Crystal & Space group & System & lab value & Method & Remark & Result \\
\hline
CsMgTlF4 & No. 107 & - & - & vdW-DF-cx & - & atomic volume 17.7 Å³ per atom \\
In3Te2S2 & No. 12 & - & - & RPA@r²SCAN & doubtful: it includes the strain energy of another functional's geometry & ΔEf -0.51 eV per atom \\
ordered AlAs0.5Sb0.5 & No. 156 & - & - & mBJ & - & conduction-band effective mass 0.16 m0 \\
Bi2OS2 & No. 129 & +6.75% shear strain between [001] and [100] & unstrained Bi2OS2 (tetragonal layered, CeOBiS2 type, P4/nmm): band gap = 0.99 eV (powder, diffuse reflectance) & r²SCAN+D3(BJ) & - & theoretical Eg (direct) 0.981 eV \\
Al3BP3As & No. 25 & -1.5% biaxial strain in the (001) plane & - & r²SCAN & doubtful & ⟨ε∞⟩ 8.547; long-wavelength refractive index n∞ averaged over polarisation directions 2.924 \\
Zr2SnPtSe8 & No. 156 & +1% biaxial strain in the (0001) plane & - & r²SCAN+D3(BJ) & - & lattice parameter a 3.812 Å; c-axis lattice parameter 23.74 Å; density 6.271 g/cc; mean distance to the closest neighbouring atom 2.657 Å; shortest Se–neighbor distance in the first coordination shell 2.532 Å; longest center-to-vertex distance in the Se coordination polyhedron 2.710 Å \\
Ta3Nb4 & I4/mmm & +1.5% biaxial strain in the (110) plane & - & GGA-PBEsol & without LO-TO splitting & ω_max(Γ) 202 1/cm \\
PdCu4 & I4/m & - & - & RPA@r²SCAN & - & ΔEf -0.10 eV per atom \\